DFT results

- Cd2BaCs2Se4 (C2/m, no. 12): MGGAC electron effective mass 0.32 m_e
- Ba4Ir2AuZn (P-6m2): r2SCAN+rVV10 E_form -0.28 eV atom⁻¹
- Pd7NiB4 (Cm, no. 8), -0.8% uniaxial strain along [001]: r2SCAN average DOS within approximately ±0.4 eV of the Fermi level 0.275 states/eV per atom, ΔE vs. the undeformed cell 0.505 meV atom⁻¹, longitudinal stress in uniaxial tension (+) or compression (−) -1.709 GPa
- In8As3Sb5 (C222), -2.4% uniaxial strain along [100]: r2SCAN unit cell dimension a 3.139 Å, unit cell dimension b 8.052 Å, lattice constant c 32.37 Å, crystal density 7.112 g/cm^3, mean nearest-neighbor separation 2.937 Å, minimum distance from As to its nearest neighbors 2.817 Å
- Ba2InP2 (Cmc21): PBEsol (remark: doubtful) average DOS within approximately ±0.2 eV of the Fermi level 0.322 states/eV per atom
- CuPN2 (I-42d), +0.8% biaxial strain in the (100) plane: HSE06 lattice constant c 7.680 Å, crystal density 5.271 g/cm^3, mean nearest-neighbor separation 1.761 Å, minimum distance from N to its nearest neighbors 1.639 Å, maximum distance from N to its first-shell neighbors 1.642 Å, ε⊥ (normal to the (100) plane) -0.763 %; vs lab value: unstrained CuPN2 (I-42d): a = 4.503, c = 7.616 Å (powder X-ray diffraction)
- Al2CdO4 (P-42m, no. 111): PBEsol average volume per atom 13.1 Å3/atom
- Mg2GeSe4 (Fd-3m): HSE06 E_form -0.84 eV atom⁻¹
- AuCu3 (P4/nmm): TM (remark: doubtful: it includes the strain energy of another functional's geometry) E_form 0.02 eV atom⁻¹; vs lab value: AuCu3 (Pm-3m): formation enthalpy = -29 kJ/mol (320 K)
- CrLiCs2H6 (P-3m1, no. 164): PBEsol G_Hill 9.97 GPa, Hill Young's modulus EH 25.08 GPa, elastic stiffness coefficient c11 34.35 GPa, elastic stiffness coefficient c12 13.16 GPa, elastic stiffness coefficient c13 0.65 GPa, elastic stiffness coefficient c33 58.06 GPa
- Mg2CaBN3 (I4/mmm, no. 139): vdW-DF2 calculated direct band gap 0.904 eV
- SiF4 (C2/c, no. 15), -1% biaxial strain in the (001) plane: r2SCAN+D3(BJ) ΔE vs. the undeformed cell 0.222 meV atom⁻¹, mean in-plane normal stress in the tension-positive convention -0.262 GPa
- Pb8S5Se3 (C2/m), C2/m order with 46% unlike pairs: PET-OMat-S (machine-learned potential) average volume per atom 28.2 Å3/atom
- MgIn4S3 (P2/c, no. 13): r2SCAN average DOS within approximately ±0.4 eV of the Fermi level 0.245 states/eV per atom
- Cu2ZnSiTe4 (Aem2): PET-MAD-S 1.6 (machine-learned potential) average volume per atom 26.7 Å3/atom
- Sr2Te3 (P-1, no. 2): HISS lowest Γ-point phonon frequency excluding acoustic modes (imaginary reported as negative) 48.46 cm^-1